compound	symmetry	case	method	remark	result	experiment
Al$_2$In$_5$Sb$_7$	R3m	-	MACE-MPA-0 (machine-learned potential)	-	stiffness matrix element C44 15.73 GPa	-
VMoP$_2$Cl$_2$	P$\bar{6}$m2	-	DFT-LDA	-	ΔH$_f$ -0.29 eV per atom	-
ZrS	P$\bar{6}$m2	lattice fixed to that of TiS	AM05	-	D(E) averaged from about 0.2 eV below to about 0.2 eV above E$_F$ 0.179 states/eV per atom; Fermi velocity averaged over the Fermi surface 2.910 10⁵ m/s	-
AlGaLa$_2$O$_6$	P4/mmm	-	DFT-LDA	-	mean atomic volume 10.9 Å³ per atom	-
BiSbS$_3$	-	free-standing 2D crystal	GGA-PBEsol	-	lattice parameter along the a axis 3.927 Å; average nearest-neighbor distance 2.725 Å; thickness d from the bottommost to the topmost atom 6.535 Å; shortest center-to-vertex distance in the Bi coordination polyhedron 2.712 Å; d$_{max}$ from Bi to its first coordination shell 2.946 Å	-
Al3NAsSb	P3m1	-	DFT-LDA	-	mean atomic volume 19.5 Å³ per atom	-
Ti2Ru4NiAl3	P4mm	-	GGA-PBE	doubtful: the k-mesh, or the interpolation on it, may be too coarse	D(E) averaged from about 0.2 eV below to about 0.2 eV above E$_F$ 0.461 states/eV per atom	-
ZrTi3Si3Ge	Pm	-0.8% biaxial strain in the (001) plane	GGA-PBE	-	mean atomic volume 16.0 Å³ per atom	-
AlB3N4	Pmm2	at 1 GPa	HSE06@PBE	-	calculated minimum vertical band gap 4.163 eV	-
orthorhombic TiNiSi	Pnma	+1.5% uniaxial strain along [010]	MACE-MPA-0 (machine-learned potential)	-	mean atomic volume 13.3 Å³ per atom	unstrained TiNiSi (Pnma): volume = 13.19 Å³/atom (diffraction)
scrutinyite-type SnO$_2$	-	-	rigid-ion Morse (force field)	-	mean atomic volume 11.8 Å³ per atom	SnO2 (P42/mnm): volume = 11.92 Å³/atom (diffraction)
ordered W$_{0.25}$Mo$_{0.75}$N	Fmm2	-	GGA-PBEsol	-	mean atomic volume 10.0 Å³ per atom	-
Ga$_2$BN$_2$Sb	P3m1	-	DFT-LDA	-	mean atomic volume 13.5 Å³ per atom	-
Ni$_3$CoSi$_8$	Pmmm	+2% isotropic strain within the (001) plane	GGA-PBE	-	D(E) averaged from about 0.4 eV below to about 0.4 eV above E$_F$ 0.237 states/eV per atom; total energy per atom referenced to zero strain 8.614 meV atom⁻¹; average in-plane normal stress (+ tensile, − compressive) 5.245 GPa	-
PdPtFe$_2$	Pmmm	-	EAM (force field)	-	mean atomic volume 13.0 Å³ per atom	-
Ga$_2$La	P6/mmm	-0.5% isotropic strain within the (0001) plane	revPBE+D3(BJ)	-	D(E) averaged from about 0.2 eV below to about 0.2 eV above E$_F$ 0.500 states/eV per atom; Fermi velocity averaged over the Fermi surface 5.142 10⁵ m/s; total energy per atom referenced to zero strain 0.689 meV atom⁻¹; average in-plane normal stress (+ tensile, − compressive) -0.933 GPa	-
BiScSr$_2$O$_6$	C2/c	-	SevenNet-l3i5+D3(BJ) (machine-learned potential)	without LO-TO splitting	highest phonon wavenumber at q = 0 (without LO–TO splitting) 699 cm⁻¹	-
In4Ga2P3As3	Cm	-	r²SCAN	-	mean atomic volume 25.1 Å³ per atom	-
NbFeSe$_4$	Cm	-1% isotropic strain within the (100) plane	PBE+rVV10L	-	N(E$_F$) 0.340 states/eV per atom	-
Sn$_2$Cu$_3$Ni$_3$	R$\bar{3}$m	-	r²SCAN	doubtful: it includes the strain energy of another functional's geometry	ΔH$_f$ -0.01 eV per atom	-
Re$_3$WO$_{12}$	Pmm2	-	rVV10	-	lattice parameter along the a axis 3.775 Å; length of lattice vector b 3.799 Å; c-axis length 14.05 Å; density ρ 7.700 g cm⁻³; average nearest-neighbor distance 1.821 Å; shortest center-to-vertex distance in the W coordination polyhedron 1.713 Å	-
ordered Mg$_{0.25}$Zn$_{0.75}$O	P3m1	-	GGA-PBE	-	ΔH$_f$ -1.72 eV per atom	-
MoTe4Br	-	sheet	SevenNet-0 (machine-learned potential)	without LO-TO splitting	highest phonon wavenumber at q = 0 (without LO–TO splitting) 204 cm⁻¹	-
Sn4S2SeTe	Pm	-1% biaxial strain in the (100) plane	PBE0@PBE	-	calculated minimum vertical band gap 1.863 eV	-
wurtzite MgTe	P63mc	-	GGA-PBEsol	without LO-TO splitting	highest phonon wavenumber at q = 0 (without LO–TO splitting) 261 cm⁻¹	-
Hg$_3$Cd$_3$S$_4$Se$_2$	Cm	-	Stillinger-Weber (force field)	-	softest optical mode frequency at q = 0 (negative if unstable) 50.21 cm⁻¹	-
V8Mn15B6	Fm-3m	-	GGA-PBE	-	mean atomic volume 10.5 Å³ per atom	-
ordered W$_{0.25}$Mo$_{0.75}$Te$_2$	Pmm2	-	optB88-vdW	doubtful: it includes the strain energy of another functional's geometry	ΔH$_f$ -0.10 eV per atom	-
HfZrSr$_2$O$_6$	Amm2	under an applied pressure of 6 GPa	PET-MAD-S 1.6 (machine-learned potential)	-	mean atomic volume 13.6 Å³ per atom	-
tetragonal LaC$_2$	-	-	r²SCAN	-	mean atomic volume 17.1 Å³ per atom	volume = 16.95 Å³/atom (diffraction)
Cu	Fm-3m	-	GGA-PBE	-	D(E) averaged from about 0.2 eV below to about 0.2 eV above E$_F$ 0.307 states/eV per atom; Fermi velocity averaged over the Fermi surface 10.79 10⁵ m/s; Voigt–Reuss–Hill shear modulus 51.50 GPa; Hill Young's modulus E$_H$ 137.9 GPa; stiffness matrix element C11 177.8 GPa; stiffness matrix element C12 124.3 GPa	shear modulus = 48.3 GPa (fcc), Young's modulus = 117 GPa (fcc), C11 = 170 GPa (fcc), C12 = 121 GPa (single crystal, 300 K)
Bi2InSbTe6	-	sheet	PBE+D4	doubtful	electron affinity (EA) 4.58 eV	-